Simulation summary

- KPt2AlO6 (C2/m): r2SCAN+rVV10 shear modulus 38 GPa, Young's modulus 96 GPa
- NaLaTa2O7 (I-4m2): r2SCAN net magnetic moment 0.00 μB/atom
- tetragonal Co$_{2}$Ge$_{3}$Se$_{8}$ (I$\bar{4}$): r2SCAN net magnetic moment 0.00 μB/atom
- orthorhombic ZrBaSe$_{3}$ (Pnma): r2SCAN+rVV10 computed band gap 0.99 eV
- cubic CoO (Fm$\bar{3}$m): r2SCAN+U energy above competing phases 5 meV/atom
- trigonal TcPdCl$_{6}$ (P$\bar{3}$1c): r2SCAN+rVV10 computed least direct gap 1.33 eV
- monoclinic PtCu$_{2}$Cl$_{6}$ (C2/m): r2SCAN+rVV10 bulk modulus 21 GPa
- CeCl2F (C2/c): r2SCAN computed least direct gap 1.01 eV
- L21 AlVNi$_{2}$: r2SCAN volume 11.9 Å³/atom
- LiTlTe (Pnma): r2SCAN+rVV10 shear modulus 14.4 GPa, Young's modulus 36.6 GPa
- orthorhombic ScBC$_{2}$ (Amm2): r2SCAN net magnetic moment 0.00 μB/atom
- orthorhombic VAg$_{2}$RbS$_{4}$ (Ama2), gap: HSE06, wavelength: 589, thickness: 500: an independent-particle absorption spectrum (r2SCAN+rVV10, shifted to HSE06's gap) computed height of the onset of absorption above the band gap 0.21 eV, spread of the onset of absorption between polarisations 0.01 eV, absorption coefficient at 589 nm 0.99 per μm, limiting solar efficiency of a film 500 nm thick 18.8 %, refractive index at 589 nm 2.98, birefringence at 589 nm 0.165
- monoclinic Fe$_{2}$CuNaS$_{4}$ (Pc): r2SCAN volume 20.1 Å³/atom
- orthorhombic MnTiP (Pnma): PBE density 5.78 g/cm³, energy above competing phases 8 meV/atom, cohesive energy 5.25 eV/atom, states at Fermi level 0.53 per eV per atom
- P3N3Br10 (Cm): r2SCAN+D4 formation energy -0.28 eV/atom
- monoclinic AuPtF$_{6}$ (C2/c): r2SCAN density 7.42 g/cm³, energy above competing phases 10 meV/atom, cohesive energy 3.10 eV/atom
- monoclinic MnBeCl$_{4}$ (Pc), double counting: following, kelvin: 600: PBEsol+DMFT at 600 K magnetic ions' share of the states at the poorer edge of the gap by DMFT, taken as 0 if there is no gap or a wide band sets it 46 %, mean lasting moment of the Mn atoms by DMFT 4.9 μB
- tetragonal Al$_{8}$Pd$_{4}$Ce (I4/mmm): r2SCAN volume 16.3 Å³/atom
- V2Tc2O9 (Immm): r2SCAN+U density 4.05 g/cm³, energy above competing phases 49 meV/atom
- trigonal Ca$_{3}$Sr$_{3}$P$_{4}$ (P3m1): DD-r2SCANH with spin-orbit coupling excess of the least direct gap over the band gap by DD-r2SCANH 0.12 eV
- orthorhombic Pd$_{4}$Ca$_{2}$GeAs (Pmn2$_{1}$): PBEsol, at 300 K with vibrations volume at 300 K with vibrations by PBEsol 18.26 Å³ per atom
- monoclinic Cr$_{2}$BrCl$_{5}$ (Cm): r2SCAN+rVV10 formation energy -1.51 eV/atom
- orthorhombic Cs$_{2}$O (Pnma): r2SCAN+rVV10 volume 32.3 Å³/atom; vs measured: Cs2O (R-3m): volume = 33.10 Å³/atom (diffraction)
- LuBiO3 (R-3): r2SCAN net magnetic moment 0.00 μB/atom
- CuMgN (I4/mmm): HSE06 formation energy -0.37 eV/atom
- rhombohedral Cd$_{11}$Pd$_{6}$Ba$_{2}$ (R$\bar{3}$m): r2SCAN formation energy -0.39 eV/atom
- La2FeAlO6 (R-3): HSE06 narrowing of the HSE06 gap on aligning the spins 0.02 eV, HSE06 gap with parallel spins 3.70 eV
- orthorhombic CuTlTe (Pnma): HSE06 computed least direct gap 1.29 eV
- triclinic Cr$_{2}$LuO$_{7}$ (P1): r2SCAN+U (remark: the magnetic order is undecided) net magnetic moment 0.10 μB/atom
- orthorhombic IrEuGe$_{2}$ (Cmcm): r2SCAN bulk modulus 87 GPa
- triclinic V$_{2}$MgF$_{6}$ (P1): r2SCAN+U volume 12.0 Å³/atom
- TlMnFeS3 (Ama2): r2SCAN density 4.77 g/cm³, energy above competing phases 89 meV/atom, cohesive energy 3.81 eV/atom